Simulation summary

Compound  Space group  Case  Theory  Result  observed
Pt4KAs  Cmcm  -  r²SCAN  magnetization M 0.00 μB/atom  -
CaTiN2  Pmmn  -  r²SCAN+rVV10  ρ 3.64 g/cc; energy of cohesion 5.88 eV per atom  -
MnLi2KF6  R-3  -  r²SCAN+U  ΔH_f -2.98 eV per atom  -
AuFeRb2F6  I4/m  -  r²SCAN+U  maximum atomic magnetic moment μ_max 4.03 μ_B; saturation magnetization 0.00 T; FM stabilisation energy against the most favourable competing order -9 meV per magnetic atom  -
Heusler InAu2La  Fm-3m  -  GGA-PBE  magnetization M 0.00 μB/atom  -
scheelite-type NaIO4  -  compare: mixture  GGA-PBE  DFT-PBE atomic volume 15.13 A^3/atom; formation energy ΔE_f at the Perdew–Burke–Ernzerhof level -0.598 eV per atom  volume = 14.18 Å³/atom (diffraction), formation enthalpy = -429.3 kJ/mol (298.15 K)
PbTl2F6  Fm-3m  -  r²SCAN+rVV10  modulus of elasticity in shear 6 GPa; modulus of elasticity in tension 18 GPa  -
BiKF6  P42/mcm  -  r²SCAN  average volume per atom 17.6 A^3/atom  BiKF6 (P-4c2): volume = 17.33 Å³/atom (diffraction)
YNaSe2  R-3m  -  r²SCAN+rVV10  magnetization M 0.00 μB/atom  -
InAl3O6  P21/m  -  r²SCAN  magnetization M 0.00 μB/atom  -
Rb2AlTi2BO8  P3  gap: HSE06  the Bethe-Salpeter equation (on r²SCAN's bands)  BSE-calculated electron–hole binding energy of the lowest-lying spin-singlet exciton 2.089 eV; energy of the first bright exciton relative to the lowest singlet exciton 235 meV; total oscillator strength of the lowest bright exciton 0.73 per nm³; oscillator strength f of the lowest-energy bright exciton, maximized over light polarization 1.1 per nm³; E(S_1) − E(T_1) 284.5 meV  -
PdLi3Si  P213  -  the learned potential PET-MAD, at its own relaxed structure and not DFT's  MLFF-relaxed volume 14.36 A^3/atom; formation energy after relaxation with a machine-learned potential only -0.483 eV per atom; energy above the convex hull after relaxation with a machine-learned potential alone -17 meV atom⁻¹  -